First-principles data

| Compound | Space group | System | Theory | Remark | Highest-frequency Γ mode without LO–TO splitting [cm⁻¹] | observed |
|---|---|---|---|---|---|---|
| tetragonal V3S2 | I4/mmm | - | HSE06+D3(BJ) | doubtful: this method may have relaxed the cell to another structure than the given one; without LO-TO splitting | 439 | - |
| trigonal Mo2RuAl9 | P312 | - | PET-MAD-S 1.6 (machine-learned potential) | without LO-TO splitting | 381 | - |
| Mg3ZrTi2Pd6 | Immm | - | r²SCAN | without LO-TO splitting | 296 | - |
| rhombohedral Pb3SnS4 | R-3m | at 8 GPa | r²SCAN | without LO-TO splitting | 267 | - |
| tetragonal CO2 | P42/mnm | at 4 GPa | LDA | without LO-TO splitting | 2397 | CO2 (alpha-CO2 (cubic), Pa-3): highest zone-centre phonon = 2344 cm⁻¹ (film, 65 K, infrared transmission spectroscopy) |
| half-Heusler TiIrSb | - | - | GGA-PBEsol | without LO-TO splitting | 229 | - |
| tetragonal Sr2K2NiO2S2 | I4/mmm | - | MACE-MPA-0 (machine-learned potential) | without LO-TO splitting | 390 | - |
| rhombohedral In2Ga5P3Bi4 | R3m | - | PET-OMat-S (machine-learned potential) | without LO-TO splitting | 330 | - |
| D1a MoNi4 | - | - | GGA-PBEsol | without LO-TO splitting | 264 | - |
| monoclinic Cs2OsO2Cl4 | C2/m | - | r²SCAN | without LO-TO splitting | 946 | - |
| Al3As2Sb | Imm2 | - | r²SCAN | without LO-TO splitting | 355 | - |
| tetragonal Ti4MoCu3 | P4/mmm | - | EAM (force field) | without LO-TO splitting | 251 | - |
| orthorhombic TlInZnSiTe4 | I222 | +1% uniaxial strain along [100] | r²SCAN | without LO-TO splitting | 345 | - |
| trigonal LaAu2ZnAl2 | P-3m1 | - | SevenNet-0 (machine-learned potential) | without LO-TO splitting | 256 | - |
| Pb2S3 | C2/m | - | r²SCAN+rVV10 | without LO-TO splitting | 474 | - |
| trigonal AuPt2 | P-3m1 | - | r²SCAN | without LO-TO splitting | 153 | - |
| monoclinic Sn | C2/m | - | GGA-PBEsol | without LO-TO splitting | 197 | Sn (β-Sn, I41/amd): highest zone-centre phonon = 132.5 cm⁻¹ (Γ5 mode, neutron scattering) |
| PdPt5Cu2 | I4/mmm | - | r²SCAN | without LO-TO splitting | 237 | - |
| trigonal Nb2C | P-3m1 | +1.6% biaxial strain in the (10-10) plane | GGA-PBEsol | without LO-TO splitting | 657 | - |
| cubic PdSn2 | Fm-3m | -3% uniaxial strain along [001] | HSE06 | without LO-TO splitting | 145 | - |
| LaSi2TaO8 | I-4m2 | - | PET-OMAD-S (machine-learned potential) | without LO-TO splitting | 1016 | - |
| Ti3Ge | Pm-3m | - | PET-OMAD-S (machine-learned potential) | without LO-TO splitting | 253 | - |
| monoclinic CaP2O6 | C2/m | - | r²SCAN | without LO-TO splitting | 1281 | - |
| rhombohedral Sn2Ge3SeTe4 | R3m | - | r²SCAN+rVV10 | without LO-TO splitting | 176 | - |
| tetragonal Cu2InGaS4 | I-4 | - | GGA-PBEsol | without LO-TO splitting | 339 | - |
| stannite Cu2ZnSiTe4 | I-42m | - | r²SCAN | without LO-TO splitting | 347 | - |
| monoclinic Co2NiSi3P6 | C2 | - | r²SCAN | without LO-TO splitting | 525 | - |
| rhombohedral CaMgBiBr | R-3m | on the lattice of CaMgBiI | r²SCAN+D3(BJ) | without LO-TO splitting | 247 | - |
| tetragonal Ga2ZnGeN4 | I-4 | - | r²SCAN | without LO-TO splitting | 719 | - |
| wurtzite ZnS | P63mc | at 2 GPa | GGA-PBEsol | without LO-TO splitting | 349 | ZnS (F-43m) at ambient pressure: highest zone-centre phonon = 277 cm⁻¹ (Raman scattering at room temperature) |
| triclinic ZnTlAlSeTe3 | P1 | - | HSE06 | without LO-TO splitting | 337 | - |
| kesterite Ag2ZnSiS4 | - | - | r²SCAN | without LO-TO splitting | 496 | - |